Calculated properties

AM05 run on V6CoSe2 (P-62m) finished: volume = 13.1 Å³/atom
HSEsol+SOC run on Al3Cu6MoTa2 (Cmmm, orthorhombic) finished: volume = 13.3 Å³/atom
HSE06 run on KNa2P (Pmmn), +0.75% biaxial strain in the (001) plane finished: volume = 28.2 Å³/atom
SevenNet-l3i5 (machine-learned potential) run on ordered Hf0.5Zr0.5SnAs (P4mm, tetragonal) finished: volume = 21.1 Å³/atom
Stillinger-Weber (force field) run on Cd7S4Te2Se (Imm2, orthorhombic) finished: volume = 27.6 Å³/atom
PBEsol run on silver nitrate (R-3c, rhombohedral) finished: volume = 12.7 Å³/atom [observed: AgNO3 (Pbca): volume 12.97 Å³/atom (diffraction)]
rVV10 run on ordered SnSe0.75S0.25 (Cm, monoclinic) finished: volume = 27.9 Å³/atom
Stillinger-Weber (force field) run on ordered Cd0.4Zn0.6S0.6Se0.4 (Imm2, orthorhombic), (010) biaxial strain, ε = +3% finished: volume = 23.8 Å³/atom
HSE06 run on rock-salt titanium carbide finished: volume = 10.0 Å³/atom [observed: volume 10.13 Å³/atom (diffraction)]
r2SCAN run on AlInScN3 (P3m1, trigonal), [1-100] axis strained uniaxially by -2.25% finished: volume = 10.7 Å³/atom
PET-OMAD-S (machine-learned potential) run on Rh5Pd (P4/mmm) finished: volume = 13.7 Å³/atom
PBEsol run on AlSiCN (P3m1, trigonal), under 2 GPa finished: volume = 10.3 Å³/atom
HISS+SOC run on ZnIr2Ge (P4/mmm, tetragonal) finished: volume = 13.6 Å³/atom
LDA run on RhTiP (F-43m, cubic) finished: volume = 15.1 Å³/atom
r2SCAN run on AlB2N2P (I-4m2, tetragonal), [001] axis strained uniaxially by -1.5% finished: volume = 9.3 Å³/atom
rVV10 run on K2ThBr6 (P-31m), -1% uniaxial strain along [11-20] finished: volume = 38.7 Å³/atom
rev-vdW-DF2 run on ε-indium monoselenide finished: volume = 29.9 Å³/atom
SevenNet-l3i5 (machine-learned potential) run on YGaAl3N5 (Imm2) finished: volume = 12.3 Å³/atom
HSE06 run on KCaI2Br (P1) finished: volume = 43.1 Å³/atom
r2SCAN run on Au3Zn (Pm-3m, cubic) (remark: doubtful) finished: volume = 16.7 Å³/atom [observed: Au3Zn (Cmce): volume 16.26 Å³/atom (diffraction)]
PBEsol run on K2NaLiSSe (Pmm2), +1% biaxial strain in the (100) plane finished: volume = 25.1 Å³/atom
r2SCAN run on cesium hexachloroantimonate (R-3, rhombohedral) finished: volume = 30.8 Å³/atom
PET-OMAD-S (machine-learned potential) run on Al2GaP2As (I-4m2, tetragonal) finished: volume = 21.1 Å³/atom
r2SCAN run on Ta2NbHfGe2 (Cmcm, orthorhombic) finished: volume = 17.7 Å³/atom
MACE-MPA-0 (machine-learned potential) run on LaTiBiO6 (P312) finished: volume = 14.6 Å³/atom
r2SCAN run on SrHfO3 (R-3) finished: volume = 14.8 Å³/atom
PBEsol run on ordered K0.5Rb0.5HF2 (I422, tetragonal) finished: volume = 14.5 Å³/atom
PBEsol run on Zn4PbTe2Se3 (Cm, monoclinic) finished: volume = 26.7 Å³/atom
PBEsol+D3(BJ) run on wurtzite MgTe (P63mc) finished: volume = 32.2 Å³/atom [observed: volume 32.42 Å³/atom (diffraction)]
rVV10+SOC run on PoGa2S4 (I4/m, tetragonal) finished: volume = 25.0 Å³/atom
AM05 run on titanium arsenide (P-6m2, hexagonal), (0001) biaxial strain, ε = -3% finished: volume = 16.4 Å³/atom
r2SCAN run on In3NP2 (C222, orthorhombic) finished: volume = 21.9 Å³/atom